Calculated properties

We ran TM on trigonal SrHfV2O8 (P-3m1, #164) and found that its computed lowest direct band-gap energy E_dir is 3.165 eV.
We ran LDA on MgInAlO4 (R3m) (+3% uniaxial strain along [0001]) and found that its computed lowest direct band-gap energy E_dir is 2.706 eV.
We ran r²SCAN on tetragonal ZnAlBSe4 (I-4, #82) (cell parameters taken from ZnAlBS4) and found that its computed lowest direct band-gap energy E_dir is 2.992 eV.
When monoclinic SnPbMg2SeTe3 (Pm, #6) is calculated with HSE06, the computed lowest direct band-gap energy E_dir is 1.542 eV.
When InGaZnO4 (R-3m) at ambient pressure is measured, the band gap is 3.27 eV (powder, optical gap). When InGaZnO4 (R3m) (at 5 GPa) is calculated with HSE06, the computed lowest direct band-gap energy E_dir is 3.141 eV.
We ran GW (G₀W₀@PBEsol) on orthorhombic MgHg2Be2S5 (Imm2, #44) and found that its computed lowest direct band-gap energy E_dir is 1.578 eV.
We ran HSE06+D3 on rhombohedral Li2SnBr6 (R-3, #148) (4 GPa) and found that its computed lowest direct band-gap energy E_dir is 3.221 eV.
When hexagonal TiSiC2 (P6_3mc, #186) (cell parameters taken from HfSiC2) is calculated with HSE06, the computed lowest direct band-gap energy E_dir is 1.806 eV.